{"compound": "B3N2P", "space_group": "Imm2", "system": "+1.2% biaxial strain in the (100) plane", "method": "r2SCAN", "remark": "without LO-TO splitting", "top zone-centre optical mode [cm^-1]": 980}
{"compound": "Ca2AuAg", "space_group": "P4/mmm", "method": "HSE06", "remark": "without LO-TO splitting", "top zone-centre optical mode [cm^-1]": 187}
{"compound": "ScCdNi4", "space_group": "F-43m", "system": "+2% uniaxial strain along [001]", "method": "r2SCAN", "remark": "without LO-TO splitting", "top zone-centre optical mode [cm^-1]": 338}
{"compound": "ScGa", "space_group": "Cmcm", "method": "r2SCAN", "remark": "without LO-TO splitting", "top zone-centre optical mode [cm^-1]": 241}
{"compound": "RbLiCdF6", "space_group": "P312", "method": "WC", "remark": "without LO-TO splitting", "top zone-centre optical mode [cm^-1]": 418}
{"compound": "CuI", "space_group": "P-3m1", "method": "PET-MAD-S 1.6+D3(BJ) (machine-learned potential)", "remark": "without LO-TO splitting", "top zone-centre optical mode [cm^-1]": 171, "experiment": "CuI (F-43m): highest zone-centre phonon 133 cm⁻¹ (single crystal, 80 K, Raman)"}
{"compound": "Bi3SbS3Te3", "space_group": "Pm", "method": "PET-OMat-S+D3(BJ) (machine-learned potential)", "remark": "without LO-TO splitting", "top zone-centre optical mode [cm^-1]": 232}
{"compound": "CdHgZn2Se4", "space_group": "P-42m", "system": "+3% shear strain between [110] and [001]", "method": "MACE-MPA-0 (machine-learned potential)", "remark": "without LO-TO splitting", "top zone-centre optical mode [cm^-1]": 185}
{"compound": "Mo", "space_group": "Pm-3n", "method": "PBEsol", "remark": "without LO-TO splitting", "top zone-centre optical mode [cm^-1]": 280}
{"compound": "Pd4PtAg4", "space_group": "I4/mmm", "system": "-1% uniaxial strain along [001]", "method": "EAM (force field)", "remark": "without LO-TO splitting", "top zone-centre optical mode [cm^-1]": 178}
{"compound": "Nb5Mo3", "space_group": "P4/mmm", "system": "-2% biaxial strain in the (100) plane", "method": "PBEsol", "remark": "without LO-TO splitting", "top zone-centre optical mode [cm^-1]": 266}
{"compound": "Ca2MgSbAs", "space_group": "Cmc21", "method": "PBEsol", "remark": "without LO-TO splitting", "top zone-centre optical mode [cm^-1]": 293}
{"compound": "RbMoSO6", "space_group": "P312", "method": "PBEsol", "remark": "doubtful; without LO-TO splitting", "top zone-centre optical mode [cm^-1]": 787}
{"compound": "AlMo4", "space_group": "I4/m", "method": "r2SCAN", "remark": "without LO-TO splitting", "top zone-centre optical mode [cm^-1]": 324}
{"compound": "In3GaSe4", "space_group": "R3m", "method": "HSE06+D3(BJ)", "remark": "without LO-TO splitting", "top zone-centre optical mode [cm^-1]": 272}
{"compound": "BiAsSe", "space_group": "C2/m", "system": "at 1 GPa", "method": "LDA", "remark": "without LO-TO splitting", "top zone-centre optical mode [cm^-1]": 207}
{"compound": "Hg6SSe5", "space_group": "P3m1", "method": "PET-OMat-S (machine-learned potential)", "remark": "without LO-TO splitting", "top zone-centre optical mode [cm^-1]": 228}
{"compound": "FeCoAl2", "space_group": "Fm-3m", "system": "at 10 GPa", "method": "r2SCAN", "remark": "without LO-TO splitting", "top zone-centre optical mode [cm^-1]": 406}
{"compound": "Ti2PdB2", "space_group": "Cmmm", "method": "HSE06", "remark": "without LO-TO splitting", "top zone-centre optical mode [cm^-1]": 838}
{"compound": "Sr3FeNb2O9", "space_group": "P-3m1", "method": "PBEsol", "remark": "without LO-TO splitting", "top zone-centre optical mode [cm^-1]": 791}
{"compound": "PbSnS3", "space_group": "C2/m", "method": "PBEsol", "remark": "without LO-TO splitting", "top zone-centre optical mode [cm^-1]": 335}
{"compound": "HfGa2", "space_group": "Cmcm", "method": "MACE-MPA-0 (machine-learned potential)", "remark": "without LO-TO splitting", "top zone-centre optical mode [cm^-1]": 206}
{"compound": "Mo2Cr3Fe", "space_group": "R-3m", "system": "at 8 GPa", "method": "PET-OMat-S (machine-learned potential)", "remark": "without LO-TO splitting", "top zone-centre optical mode [cm^-1]": 405}
{"compound": "Sc3GeSe2", "space_group": "Immm", "system": "+3% uniaxial strain along [100], other dimensions held", "method": "PBEsol", "remark": "without LO-TO splitting", "top zone-centre optical mode [cm^-1]": 256}